First-principles data

Hf3ZrNb2N6 (space group P-3m1) was studied in MACE-MPA-0 (machine-learned potential), where its C44 equals 153.1 GPa, its polycrystalline Poisson's ratio ν (Hill average) equals 0.315, its aggregate compressional wave velocity VP equals 6.343 km s⁻¹, its isotropic aggregate VS equals 3.297 km s⁻¹ and its Debye temperature from elastic wave velocities equals 485.9 K.

Within BLYP, Ag2LiSn (space group Fm-3m) (at the lattice parameters of LiPd2Sn) is found to have a C44 of 42.67 GPa and a polycrystalline Poisson's ratio ν (Hill average) of 0.407.

Within MACE-MPA-0 (machine-learned potential), AsKO3Zn4 (space group P-6m2) is found to have a C44 of 14.95 GPa.

Within PET-OMAD-S (machine-learned potential), As2Ga3Sb (space group P3m1) is found to have a C44 of 30.79 GPa, a polycrystalline Poisson's ratio ν (Hill average) of 0.249, an empirical-model Hv of 5.147 GPa, an aggregate compressional wave velocity VP of 4.340 km s⁻¹, an isotropic aggregate VS of 2.510 km s⁻¹ and a Debye temperature from elastic wave velocities of 285.2 K.

Ga3PAs2 (space group I-4m2) was studied in PET-OMAD-S (machine-learned potential), where its C44 equals 50.24 GPa, its polycrystalline Poisson's ratio ν (Hill average) equals 0.263, its empirical-model Hv equals 5.837 GPa, its aggregate compressional wave velocity VP equals 4.925 km s⁻¹, its isotropic aggregate VS equals 2.794 km s⁻¹ and its Debye temperature from elastic wave velocities equals 331.1 K.

Co2PGe (space group P-6m2) was studied in PET-OMat-S (machine-learned potential), where its C44 equals 119.7 GPa, its polycrystalline Poisson's ratio ν (Hill average) equals 0.335, its aggregate compressional wave velocity VP equals 5.904 km s⁻¹, its isotropic aggregate VS equals 2.942 km s⁻¹ and its Debye temperature from elastic wave velocities equals 419.9 K.

tetragonal TlSe (space group I4/mcm) was studied in DFT-LDA, where its C44 equals 16.55 GPa, its polycrystalline Poisson's ratio ν (Hill average) equals 0.288, its aggregate compressional wave velocity VP equals 2.539 km s⁻¹, its isotropic aggregate VS equals 1.386 km s⁻¹ and its Debye temperature from elastic wave velocities equals 154.8 K. When it is measured, the Debye temperature is 180 K (tetragonal).

hexagonal TeZn (space group P63mc) was studied in MACE-MPA-0 (machine-learned potential), where its C44 equals 17.79 GPa, its polycrystalline Poisson's ratio ν (Hill average) equals 0.306, its aggregate compressional wave velocity VP equals 3.729 km s⁻¹, its isotropic aggregate VS equals 1.970 km s⁻¹ and its Debye temperature from elastic wave velocities equals 211.2 K. As measured, TeZn (F-43m) has a Poisson's ratio of 0.3 and a longitudinal speed of sound of 3.8 km/s (298 K). As measured, TeZn (cubic, F-43m) has a Debye temperature of 225 K (single crystal).

Within SevenNet-l3i5 (machine-learned potential), dhcp Pd (space group P63/mmc) is found to have a C44 of 43.16 GPa.

HfMoSi (space group P3m1) was studied in PET-OMAD-S (machine-learned potential), where its C44 equals 69.09 GPa, its polycrystalline Poisson's ratio ν (Hill average) equals 0.380, its aggregate compressional wave velocity VP equals 4.533 km s⁻¹, its isotropic aggregate VS equals 1.992 km s⁻¹ and its Debye temperature from elastic wave velocities equals 258.5 K.

Within DFT (PBE), Li3SrGaTe4 (space group P-43m) is found to have a C44 of 7.87 GPa, a polycrystalline Poisson's ratio ν (Hill average) of 0.353, an aggregate compressional wave velocity VP of 3.207 km s⁻¹, an isotropic aggregate VS of 1.529 km s⁻¹ and a Debye temperature from elastic wave velocities of 161.1 K.

VW2N3 (space group P-6m2) was studied in SevenNet-0 (machine-learned potential), where its C44 equals 53.49 GPa, its polycrystalline Poisson's ratio ν (Hill average) equals 0.371, its aggregate compressional wave velocity VP equals 5.909 km s⁻¹, its isotropic aggregate VS equals 2.675 km s⁻¹ and its Debye temperature from elastic wave velocities equals 417.4 K.

Within PET-OMat-S (machine-learned potential), InN2Y (space group P4/mmm) (at the lattice parameters of YScN2) is found to have a C44 of 99.85 GPa.

LiNaS2 (space group P63/mmc) was studied in DFT-LDA, where its C44 equals -0.56 GPa.

Within SevenNet-0 (machine-learned potential), Sc4IrCuAl2 (space group R-3m) is found to have a C44 of 20.32 GPa.

InN3ScY (space group P3m1) was studied in PET-MAD-S 1.6 (machine-learned potential), where its C44 equals 88.32 GPa, its polycrystalline Poisson's ratio ν (Hill average) equals 0.246, its aggregate compressional wave velocity VP equals 7.078 km s⁻¹, its isotropic aggregate VS equals 4.107 km s⁻¹ and its Debye temperature from elastic wave velocities equals 579.9 K.

AlGaIn2P4 (space group P3m1) was studied in GFN1-xTB (tight binding), where its C44 equals 23.90 GPa.

Within PET-MAD-S 1.6 (machine-learned potential), CsF6HfK (space group P3m1) is found to have a C44 of 9.03 GPa.

Within BLYP, rock-salt ZrN (space group Fm-3m) is found to have a C44 of 115.3 GPa, a polycrystalline Poisson's ratio ν (Hill average) of 0.249, an aggregate compressional wave velocity VP of 7.776 km s⁻¹, an isotropic aggregate VS of 4.497 km s⁻¹ and a Debye temperature from elastic wave velocities of 638.4 K. Experiment gives it a C44 of 138 GPa (295 K, neutron scattering), a Poisson's ratio of 0.22 (sound velocity) and a Debye temperature of 515 K (calorimetric).

BaK2S2 (space group P-3m1) was studied in MACE-MPA-0 (machine-learned potential), where its C44 equals 13.97 GPa, its polycrystalline Poisson's ratio ν (Hill average) equals 0.283, its aggregate compressional wave velocity VP equals 3.814 km s⁻¹, its isotropic aggregate VS equals 2.097 km s⁻¹ and its Debye temperature from elastic wave velocities equals 216.3 K.

Within MACE-MPA-0 (machine-learned potential), TeMoO6 (space group P4mm) is found to have a C44 of 56.52 GPa, a polycrystalline Poisson's ratio ν (Hill average) of 0.250, an aggregate compressional wave velocity VP of 7.586 km s⁻¹, an isotropic aggregate VS of 4.382 km s⁻¹ and a Debye temperature from elastic wave velocities of 597.8 K.

Within SevenNet-0+D3(BJ) (machine-learned potential), Ga2SeTe (space group P-6m2) is found to have a C44 of 7.00 GPa.

Y3Sc2InSb6 (space group P3m1) was studied in PET-OMAD-S (machine-learned potential), where its C44 equals 37.57 GPa, its polycrystalline Poisson's ratio ν (Hill average) equals 0.312, its aggregate compressional wave velocity VP equals 3.992 km s⁻¹, its isotropic aggregate VS equals 2.087 km s⁻¹ and its Debye temperature from elastic wave velocities equals 231.2 K.

Within SevenNet-0 (machine-learned potential), AlAuS2 (space group P63/mmc) is found to have a C44 of 9.84 GPa, a polycrystalline Poisson's ratio ν (Hill average) of 0.315, an aggregate compressional wave velocity VP of 3.960 km s⁻¹, an isotropic aggregate VS of 2.057 km s⁻¹ and a Debye temperature from elastic wave velocities of 252.0 K.

CMoNTi (space group R3m) was studied in MACE-MPA-0 (machine-learned potential), where its C44 equals 97.69 GPa, its polycrystalline Poisson's ratio ν (Hill average) equals 0.322, its aggregate compressional wave velocity VP equals 7.402 km s⁻¹, its isotropic aggregate VS equals 3.791 km s⁻¹ and its Debye temperature from elastic wave velocities equals 588.3 K.

Within SevenNet-l3i5 (machine-learned potential), AgAuCu2Sn4 (space group P3m1) is found to have a C44 of 24.68 GPa, a polycrystalline Poisson's ratio ν (Hill average) of 0.394, an aggregate compressional wave velocity VP of 3.183 km s⁻¹, an isotropic aggregate VS of 1.331 km s⁻¹ and a Debye temperature from elastic wave velocities of 161.0 K.

Within SevenNet-0 (machine-learned potential), Al2CoRh (space group P4/mmm) is found to have a C44 of 74.88 GPa, a polycrystalline Poisson's ratio ν (Hill average) of 0.372, an aggregate compressional wave velocity VP of 6.035 km s⁻¹, an isotropic aggregate VS of 2.724 km s⁻¹ and a Debye temperature from elastic wave velocities of 392.3 K.

Within MACE-MPA-0 (machine-learned potential), CoPtCu (space group P3m1) is found to have a C44 of 58.51 GPa, a polycrystalline Poisson's ratio ν (Hill average) of 0.324, an aggregate compressional wave velocity VP of 4.610 km s⁻¹, an isotropic aggregate VS of 2.353 km s⁻¹ and a Debye temperature from elastic wave velocities of 331.7 K.

CoCu3 (space group P63/mmc) was studied in EAM (force field), where its C44 equals 39.72 GPa, its polycrystalline Poisson's ratio ν (Hill average) equals 0.323, its aggregate compressional wave velocity VP equals 4.813 km s⁻¹, its isotropic aggregate VS equals 2.459 km s⁻¹ and its Debye temperature from elastic wave velocities equals 360.7 K.

B2O6PbSn (space group R-3) was studied in MACE-MPA-0 (machine-learned potential), where its C44 equals 39.51 GPa, its polycrystalline Poisson's ratio ν (Hill average) equals 0.314, its aggregate compressional wave velocity VP equals 5.403 km s⁻¹, its isotropic aggregate VS equals 2.813 km s⁻¹ and its Debye temperature from elastic wave velocities equals 403.2 K.

Within CHGNet 0.3.0 (machine-learned potential), wurtzite AlP is found to have a C44 of 8.33 GPa, a polycrystalline Poisson's ratio ν (Hill average) of 0.450, an empirical-model Hv of 1.286 GPa, an aggregate compressional wave velocity VP of 6.376 km s⁻¹, an isotropic aggregate VS of 1.923 km s⁻¹ and a Debye temperature from elastic wave velocities of 236.9 K. As measured, AlP (F-43m) has a microindentation hardness of 5.5 GPa and a Debye temperature of 687 K (300 K).

wurtzite InN was studied in DFT (PBEsol) (remark: doubtful), where its C44 equals 46.80 GPa, its polycrystalline Poisson's ratio ν (Hill average) equals 0.327, its empirical-model Hv equals 7.972 GPa, its aggregate compressional wave velocity VP equals 5.457 km s⁻¹, its isotropic aggregate VS equals 2.766 km s⁻¹ and its Debye temperature from elastic wave velocities equals 370.2 K. In the lab, InN (P63mc) shows a Vickers hardness of 11.2 GPa and a Debye temperature of 660 K (calorimetric, fit over narrow temperature range, heat capacity Debye fit). In the lab, InN (P63mc) shows a C44 of 55 GPa (film, grazing-incidence inelastic x-ray scattering).